| compound | space group | method | volume [Å3/atom] | measured |
|---|---|---|---|---|
| NbScMg2O6 | Fm-3m | r²SCAN | 12.5 | - |
| scheelite lutetium vanadate | - | PBEsol | 11.2 | LuVO4 (I41/amd): volume 12.80 Å³/atom (298 K, diffraction) |